Computed values

Q: What does HSE give for KScTe2 [R-3m]?
A: The calculated minimum vertical gap between the valence and conduction bands is 2.24 eV and the density ρ is 4.33 g/cm³.

Q: What does r²SCAN give for Cd3ZnGe4O12 [R3]?
A: The calculated VBM–CBM gap is 2.46 eV.

Q: What does r2SCAN, of the electrons alone give for AgBiS2 [R-3m]?
A: The n_max − n_min is 0.457 and the n is 3.874.

Task: estimate the HSE result for K2(ClF4)(HF2) [C2/m].
Answer: calculated minimum vertical gap between the valence and conduction bands 6.09 eV, density ρ 2.17 g/cm³ and formation energy ΔEcp relative to the most competing phases 5 meV per atom

Q: What does r²SCAN give for chalcopyrite CuGaS2?
A: The cell volume per atom is 18.6 Å3/atom.
In experiments on CuGaS2 (I-42d), the volume is 18.72 Å³/atom (diffraction).

Q: What does r²SCAN give for KBH4 [P6_3mc]?
A: The density ρ is 1.10 g/cm³, the formation energy ΔEcp relative to the most competing phases is 13 meV per atom and the cohesive energy Ec is 3.17 eV/atom.
As measured, KBH4 (Fm-3m) has a density of 1.178 g/cm³.

Task: estimate the r2SCAN+rVV10 result for Sr4C13P2 [P-3].
Answer: minimum principal-axis plasma energy ħω_p,min 0.42 eV, total solar absorptance of a smooth, flat surface 62 %, −ε′/ε″ (633 nm) 0.00, reflectivity R(λ = 633 nm) 13 %, light transmittance τv of a layer of thickness 10 nm under daylight illumination 83 % and difference in %R between polarizations (λ = 633 nm) 6 points

Q: What does r2SCAN+rVV10 give for ordered In1.5Al0.5Te0.5Se2.5 [Pm]?
A: The density ρ is 5.44 g/cm³ and the cohesive energy Ec is 3.43 eV/atom.

Q: What does HSE give for Cd(HCO2)2 [Pnnm]?
A: The calculated minimum vertical gap between the valence and conduction bands is 6.04 eV.

Q: What does a calculation of masses (PBEsol's bands fitted to HSE06's, with spin-orbit coupling) give for KCaI3 [R3c] (carriers: both)?
A: The effective mass m* of electrons along the axis of smallest mass from the HSE06 hybrid functional is 0.30 m_e, the largest principal electron effective mass (HSE06) is 0.43 m_e, the electron density-of-states effective mass (HSE06) is 0.32 m_e, the assured DOS mass md* for electrons from HSE06 is 0.32 m_e, the Nv*K* (electrons, HSE06) is 1.0 and the assured electron complexity factor (HSE06) is 1.0.

Task: estimate the HSE result for LiMnBr4 [P2_1/c].
Answer: cell volume per atom 26.2 Å3/atom

Task: estimate the HSE result for CdSiSe2S [P4_2/mnm].
Answer: calculated minimum vertical gap between the valence and conduction bands 3.43 eV

Q: What does r²SCAN give for Li3GaAl2O6 [Pna21]?
A: The density ρ is 3.24 g/cm³, the formation energy ΔEcp relative to the most competing phases is 6 meV per atom and the cohesive energy Ec is 5.36 eV/atom.

Task: estimate the r2SCAN+rVV10, averaged at 300 K result for K4CuCl3 [Pm-3m].
Answer: avg. mh* 3.06 m_e

Q: What does r²SCAN give for PdPt [P6_3/mmc]?
A: The magnetic moment is 0.35 μ_B/atom.

Task: estimate the r2SCAN+rVV10 result for Y2Os2I [R-3m].
Answer: cell volume per atom 26.0 Å3/atom

Task: estimate the r²SCAN result for BaHBO2 [P21/c] (remark: without LO-TO splitting).
Answer: ω_max(Γ) 2188 cm^-1

Task: estimate the r²SCAN result for Nb2CS2 [R-3m].
Answer: cell volume per atom 16.5 Å3/atom
In the lab, it shows a volume of 15.76 Å³/atom (diffraction).

Task: estimate the r²SCAN result for LaY2Al2 [Cmmm].
Answer: calculated VBM–CBM gap 0.00 eV

Q: What does a learned potential, on a structure that the potential relaxed and DFT didn't give for Rb2W4O13 [P-1]?
A: The equilibrium volume V0 from ML force field relaxation only (no DFT relaxation) is 15.20 Å3/atom, the formation energy from a machine-learning potential on its own relaxed structure without DFT relaxation is -2.299 eV/atom and the MLP-predicted formation energy with respect to competing phases for a structure relaxed by the MLP only, without DFT is 6 meV per atom.

Task: estimate the r²SCAN result for Sc2ON [Fd-3m].
Answer: magnetic moment 0.00 μ_B/atom

Task: estimate the GGA-PBEsol result for zincblende InSb.
Answer: E_form -0.08 eV/atom
Measurements on it find a formation enthalpy of -30.5 kJ/mol.

Task: estimate the r2SCAN+rVV10 result for Li6Al5H5 [R-3m].
Answer: current spin polarisation (positive for majority spin) 0.0 %, rms Fermi velocity 9.30 10⁵ m/s, smallest principal value of the plasma frequency tensor 0.22 eV, ρλ 21.5 10⁻¹⁶ Ω m², resistivity–mean free path product along the most favorable axis 14.4 10⁻¹⁶ Ω m² and maximum plasma frequency over all directions 6.02 eV

Q: What does GGA-PBEsol give for Pd5InAl [P4/mmm]?
A: The resistivity ρ at 300 K is 7.5 μΩ-cm.